Experimentally, SiO2 (P42/mnm) has an optical gap of 8.75 eV (single crystal, 290 K, optical absorption threshold). According to GGA-PBEsol, rutile-type silicon(IV) oxide has a theoretical bandgap of 5.2 eV.

In the lab, unstrained Li2O (Fm-3m) shows an optical gap of 6.6 eV (optical absorption). At the HSE06@PBE level, α-dilithium oxide (biaxially strained by -2% in the (001) plane) shows a theoretical bandgap of 6.7 eV.

Measurements on In2S3 (β, I41/amd) find a band gap of 2.0 eV (direct). According to rSCAN, In₂S₃ (diindium trisulfide) in R3̄c, rhombohedral has a theoretical bandgap of 1.1 eV.

According to optB88-vdW, HfSiC2 in R3m (+1% uniaxial strain along [0001]) has a theoretical bandgap of 1.3 eV.

In the lab, ScAu2Al (Fm-3m) shows a band gap of 0 eV (a metal, no gap). According to GGA-PBEsol, ScAu2Al in Fm-3m has a theoretical bandgap of 0.0 eV.

As measured, BAs (F-43m) has a band gap of 1.83 eV (zincblende, single crystal, UV-Vis transmission). According to HSE06@PBE, c-boron monoarsenide has a theoretical bandgap of 1.8 eV.

Experiment gives unstrained CdSe (zincblende, F-43m) a band gap of 1.68 eV (298 K). At the GW (G₀W₀@PBE) level, sphalerite-type cadmium(II) selenide (biaxially strained by +1.6% in the (001) plane) shows a theoretical bandgap of 1.2 eV.

According to LDA (VWN), cubic K3Bi in Fm-3m (at 1.5 GPa) has a theoretical bandgap of 0.4 eV.

In experiments on unstrained CdS (sphalerite, F-43m), the band gap is 2.42 eV (298 K). At the HSE06@PBE level, zincblende cadmium monosulfide in F4̄3m, cubic (biaxially strained by -1.5% in the (111) plane) shows a theoretical bandgap of 2.0 eV.

Measurements on unstrained BeTe (zinc blende, F-43m) find a band gap of 2.8 eV (300 K, indirect, optical reflection). According to GGA-PBEsol, zincblende beryllium telluride (biaxially strained by +0.8% in the (001) plane) has a theoretical bandgap of 1.7 eV.

According to GGA-PBEsol, NaAu2 in P6/mmm has a theoretical bandgap of 0.0 eV.

In experiments on PbF2 (CaF2 type, Fm-3m) at ambient pressure, the band gap is 5.0 eV (approximate). At the PBE0@PBE level, PbF2 in Fm-3m (at 10 GPa) shows a theoretical bandgap of 6.3 eV.